Computed values

Task: estimate the DFT-PBEsol result for SnWO$_5$ in Pm.
Answer: calculated E$_g$ 0.31 eV

Task: estimate the r2SCAN+rVV10 result for W2SSeTe2 in P3m1.
Answer: average volume per atom 22.4 Å³/atom

When unstrained SiO2 (quartz, P3121) is measured, the band gap is 9.0 eV (approximate).
Task: estimate the GW (G0W0@PBE) result for low quartz (SiO$_2$) (uniaxially strained by +2% along [0001]).
Answer: calculated E$_g$ 8.81 eV

Q: What does DFT (r2SCAN) give for SrAg$_2$O$_2$ in I4$_1$/amd?
A: The calculated minimum direct energy gap is 1.792 eV.

Q: What does DFT (r2SCAN) give for RuCoNi in I4mm?
A: The density of states within about 0.2 eV of the Fermi energy is 1.091 states/eV per atom, the mean magnitude of the group velocity on the Fermi surface is 3.470 10⁵ m/s, the spin polarization near the Fermi level is -13.49 % and the maximum site-projected spin moment is 1.811 μB.

Task: estimate the DFT (r2SCAN) result for Zn$_2$InAl$_3$O$_8$ in R$\bar{3}$m (at 4 gigapascals).
Answer: dilatation ΔV/V -2.008 %

Q: What does DFT-PBEsol give for PtPdNi$_2$Ge$_4$ in Pm?
A: The average volume per atom is 14.7 Å³/atom.

Q: What does GLLB-SC give for soda niter (NaNO$_3$) (at 3 gigapascals)?
A: The calculated E$_g$ is 5.61 eV.

Q: What does DFT-PBE give for InGaS$_3$ in R3c ((0001)-plane biaxial strain: +1.6%) (remark: doubtful)?
A: The mean nearest-neighbour distance is 2.454 Å and the smallest first-neighbour distance of sulfur is 2.415 Å.

Task: estimate the DFT-PBE result for TiSi$_3$O$_8$ in C2/m.
Answer: density 4.146 g cm⁻³, mean nearest-neighbour distance 1.798 Å, lattice parameter along the a axis 8.639 Å, length of lattice vector b 5.554 Å, c lattice constant 4.343 Å and conventional unit cell angle β 90.83 deg

Task: estimate the DFT (LDA) result for a two-dimensional structure of CdGeSe$_2$ (remark: doubtful: it includes the strain energy of another functional's geometry).
Answer: formation enthalpy -0.09 eV/atom

Q: What does GW (G0W0@PBE) give for Al$_2$GaP$_3$ in Cc ((001)-plane biaxial strain: +3%)?
A: The calculated minimum direct energy gap is 2.416 eV.

As measured, CsPbBr3 (Pm-3m) has a C44 of 2.45 GPa (at 420 K, by inelastic neutron scattering, on a single crystal). As measured, CsPbBr3 (Pnma) has a Young's modulus of 15.8 GPa.
Q: What does PBE+D3(BJ) give for cubic CsPbBr$_3$?
A: The arithmetic mean of the Voigt and Reuss shear moduli is 9.23 GPa, the Hill Young's modulus E$_H$ is 24.10 GPa, the elastic constant C$_{11}$ is 50.08 GPa, the elastic constant C$_{12}$ is 6.02 GPa and the elastic constant C$_{44}$ is 4.68 GPa.

Task: estimate the EAM (force field) result for L10 NiPt.
Answer: lowest ω$_{opt}$(Γ) (< 0 if imaginary) 166.7 1/cm

Q: What does DFT-PBEsol give for a two-dimensional structure of LiSbSe$_2$ (isotropic in-plane strain of +1%) (remark: doubtful)?
A: The work function is 4.69 eV.

Q: What does DFT (r2SCAN) give for hexagonal TaSi$_2$ (uniaxially strained by +3% along [1$\bar{1}$00])?
A: The density of states within about 0.2 eV of the Fermi energy is 0.319 states/eV per atom, the E(ε) − E(0) is 13.48 meV per atom and the σ$_{uniaxial}$ (tensile > 0) is 9.594 GPa.

Task: estimate the PET-OMAD-S (machine-learned potential) result for AlSn in P$\bar{6}$m2 (uniaxially strained by -1.5% along [0001]).
Answer: lowest ω$_{opt}$(Γ) (< 0 if imaginary) 113.3 1/cm

When NaCl (Fm-3m) is measured, the electronic permittivity is 2.25 (NaCl structure, square of refractive index) and the refractive index is 1.54 (rock salt, at 2000 nm).
Task: estimate the DFT-PBE result for NaCl.
Answer: direction-averaged optical dielectric constant 2.483, orientationally averaged refractive index in the long-wavelength limit 1.576 and birefringence (n$_e$ − n$_o$) 0.000

Task: estimate the PET-OMat-S (machine-learned potential) result for PtNi$_3$Ge$_2$Si$_2$ in Pm (uniaxially strained by -3% along [001]).
Answer: E(ε) − E(0) 3.556 meV per atom and σ$_{uniaxial}$ (tensile > 0) -2.882 GPa

Experiment gives InP (F-43m) a hole mass of 0.6 m_e (300 K).
Q: What does WC give for zinc-blende InP in F-43m?
A: The m$_h$* (harmonic average over directions) is 0.071 m0.

Q: What does MACE-MPA-0 (machine-learned potential) give for Mg$_2$HgIn$_2$Ga in Pm (remark: without LO-TO splitting)?
A: The ω$_{max}$(Γ) is 198 1/cm.

When AgZn (Pm-3m) is measured, the volume is 15.72 Å³/atom (diffraction).
Q: What does DFT-PBE give for B2 AgZn?
A: The average volume per atom is 16.3 Å³/atom.

Q: What does PET-OMAD-S (machine-learned potential) give for Zn3S2Se in P3m1 (+1.5% biaxial strain in the (0001) plane)?
A: The E(ε) − E(0) is 4.037 meV per atom and the average in-plane stress (tensile positive) is 2.091 GPa.

Q: What does DFT-PBEsol give for a sheet of VS2?
A: The spin polarization near the Fermi level is -0.51 % and the average in-plane Young's modulus Y$_{2D}$ is 98.82 N/m.